{"compound": "FeCoB", "space_group": "Fmmm, no. 69", "system": "+4.5% [010]/[100] shear strain", "method": "DFT-PBEsol", "mean distance to the nearest neighbour [Å]": 2.089, "shortest distance from Fe to its first shell of neighbours [Å]": 2.130, "longest distance from Fe to its first shell of neighbours [Å]": 2.690}
{"compound": "As (arsenic)", "system": "two-dimensional structure, uniaxial ΔL/L_0 = +1% along the in-plane direction orthogonal to a shortest lattice vector", "method": "hybrid DFT (HSE06)", "theoretical smallest direct gap [eV]": 0.809}
{"compound": "ordered In0.5Al0.5P0.5Sb0.5", "space_group": "P3m1, no. 156", "system": "cell parameters taken from InAlAsSb", "method": "PET-OMat-S (machine-learned potential)", "shear modulus (Hill average) [GPa]": 26.99, "Young's modulus (Hill average) [GPa]": 66.12, "elastic constant C11 [GPa]": 78.29, "elastic constant C12 [GPa]": 24.40, "elastic constant C13 [GPa]": 15.26, "elastic constant C33 [GPa]": 94.10}
{"compound": "B2NAs", "space_group": "Pmm2", "method": "rev-vdW-DF2", "remark": "doubtful", "lattice constant b [Å]": 7.148}
{"compound": "β-tridymite SiO2", "space_group": "P63/mmc", "method": "LAK", "remark": "doubtful", "hole mass (harmonic mean over directions) [m_e]": 1.502}
{"compound": "InSe (indium(II) selenide)", "system": "two-dimensional structure", "method": "PBE+D3(BJ)+SOC", "remark": "without LO-TO splitting", "top optical phonon [cm-1]": 224}
{"compound": "ordered PbZr0.5Ti0.5O3", "space_group": "Pmm2, no. 25", "method": "DFT-PBEsol", "lowest optical phonon at the zone centre (negative if imaginary) [cm⁻¹]": 16.08}
{"compound": "Cs2ZrBr3I3", "space_group": "R3m, no. 160", "method": "DFT-PBEsol", "energy of formation [eV/atom]": -1.66}
{"compound": "ZrSiC2", "space_group": "P6_3mc, no. 186", "system": "under biaxial strain of +1% in the (0001) plane", "method": "DFT-PBEsol", "remark": "doubtful", "static permittivity": 19.7}
{"compound": "Ge2Al2Te5", "space_group": "P-3m1, no. 164", "system": "under 2 GPa pressure", "method": "SCAN", "remark": "doubtful", "density of states within about 0.2 eV of the Fermi level [states/eV per atom]": 0.125}
{"compound": "WN (tungsten mononitride)", "space_group": "P6_3mc, no. 186", "system": "P63mc starting geometry", "method": "PET-OMAD-S (machine-learned potential)", "volume [Å³/atom]": 10.0, "measured": "WN (P-6m2): volume = 10.23 Å³/atom (diffraction)"}
{"compound": "ZrNbN2", "space_group": "P4/mmm", "system": "-4.5% biaxial strain in the (001) plane", "method": "DFT (r2SCAN)", "density of states within about 0.2 eV of the Fermi level [states/eV per atom]": 0.340, "mean Fermi velocity [10⁵ m/s]": 9.774}
{"compound": "Al2AsSb", "space_group": "R3m", "method": "PBE+D3(BJ)", "theoretical band gap [eV]": 0.51}
{"compound": "FeMoPSb", "space_group": "P3m1", "system": "on the lattice of FeMoPAs", "method": "DFT-PBEsol", "mean distance to the nearest neighbour [Å]": 2.290, "mean distance from the Sb site to its 6 nearest neighbours [Å]": 2.515}
{"compound": "MgHg2BeS4", "space_group": "P3m1, no. 156", "method": "DFT-PBEsol", "density [g/cm³]": 5.356, "mean distance to the nearest neighbour [Å]": 2.344, "lattice constant a [Å]": 3.917, "lattice constant c [Å]": 26.26, "mean distance from the Be site to its 4 nearest neighbours [Å]": 2.268}
{"compound": "ordered Ga0.5In0.5Sb", "space_group": "Ima2, no. 46", "method": "DFT-PBEsol", "energy relative to the P-4m2 order [meV/atom]": 3.027}
{"compound": "HfZr4CN4", "space_group": "R3m", "system": "+3% biaxial strain in the (0001) plane", "method": "PET-MAD-S 1.6 (machine-learned potential)", "energy relative to the unstrained cell [meV/atom]": 27.19, "mean in-plane stress, positive in tension [GPa]": 11.73}
{"compound": "Ag3Zn3CdSn", "space_group": "Pmm2, no. 25", "system": "under biaxial strain of +0.8% in the (100) plane", "method": "DFT-PBEsol", "lattice constant a [Å]": 3.057, "lattice constant b [Å]": 8.569, "lattice constant c [Å]": 5.457, "density [g/cm³]": 8.721, "mean distance to the nearest neighbour [Å]": 2.737, "shortest distance from Sn to its first shell of neighbours [Å]": 3.022}
{"compound": "FeB4 (iron tetraboride)", "space_group": "Pnnm, no. 58", "method": "DFT-PBEsol", "density of states within about 0.4 eV of the Fermi level [states/eV per atom]": 0.357}
{"compound": "AlBNAs", "space_group": "P-6m2", "method": "PBE+D4", "volume [Å³/atom]": 14.9}
{"compound": "BaPbHf2O6", "space_group": "Pm, no. 6", "method": "DFT-PBEsol", "mean distance from the Hf site to its 6 nearest neighbours [Å]": 2.076}
{"compound": "Ni7Sn4", "space_group": "P-6m2, no. 187", "method": "PET-OMat-S (machine-learned potential)", "volume [Å³/atom]": 14.8}
{"compound": "TiCl3 (titanous chloride)", "system": "two-dimensional structure, cell parameters taken from AlCl3", "method": "DFT (r2SCAN)", "ionization energy [eV]": 5.60}
{"compound": "Cu2CoSnSe4 (copper cobalt tin selenide)", "space_group": "C2, no. 5", "system": "under biaxial strain of +2% in the (001) plane", "method": "DFT-PBEsol", "net moment [μB/atom]": 0.00}
{"compound": "Cd6S3Se2Te", "space_group": "Cm, no. 8", "system": "uniaxially strained by -1.5% along [001]", "method": "PBE+D4", "mean electron mass [m_e]": 0.09}
{"compound": "AlB2-type yttrium diboride", "space_group": "P6/mmm, no. 191", "system": "under biaxial strain of +0.8% in the (0001) plane", "method": "DFT-PBEsol", "remark": "without LO-TO splitting", "top optical phonon [cm-1]": 603}
{"compound": "VZrS2Se2", "system": "two-dimensional structure", "method": "DFT-PBE", "net moment [μB/atom]": 0.18}
{"compound": "Li2PtF6 (lithium hexafluoroplatinate(IV))", "space_group": "P4_2/mnm, no. 136", "method": "DFT-PBEsol", "lattice constant a [Å]": 4.636, "lattice constant c [Å]": 9.166, "density [g/cm³]": 5.444, "mean distance to the nearest neighbour [Å]": 1.962, "shortest distance from Pt to its first shell of neighbours [Å]": 1.949, "longest distance from Pt to its first shell of neighbours [Å]": 1.951, "measured": "a = 4.643, c = 9.123 Å (150 K, diffraction); Li2PtF6 (Na2SnF6 type, P21/c): density = 5.41 g/cm³ (X-ray)"}
{"compound": "WHfTe4", "system": "two-dimensional structure, under an in-plane biaxial strain of +0.5%", "method": "DFT-PBEsol", "work function [eV]": 5.08}
{"compound": "ordered W0.8Mo0.2N", "space_group": "Amm2, no. 38", "system": "uniaxially strained by -1% along [010]", "method": "CHGNet 0.3.0 (machine-learned potential)", "volume [Å³/atom]": 10.4}
{"compound": "NiAs-type titanium(II) selenide", "space_group": "P6_3/mmc, no. 194", "method": "DFT-PBE", "volume [Å³/atom]": 17.3, "measured": "volume = 17.06 Å³/atom (diffraction)"}
{"compound": "ordered Ba0.5Sr0.5ZrO3", "space_group": "P4/mmm, no. 123", "method": "DFT-PBE", "remark": "doubtful", "hole mass (harmonic mean over directions) [m_e]": 1.214}